Calculated properties

crystal & space group & case & theory & remark & highest phonon wavenumber at q = 0 (without LO–TO splitting) [cm-1] & experimental value \\
\hline
Li2TlAsI6 & R-3 & +2% uniaxial strain along [0001], other dimensions held & r2SCAN & without LO-TO splitting & 235 & - \\
La$_{2}$O$_{3}$ & #148 & - & PBEsol & without LO-TO splitting & 539 & La2O3 (P-3m1): highest zone-centre phonon 408 cm⁻¹ (single crystal, Raman spectroscopy) \\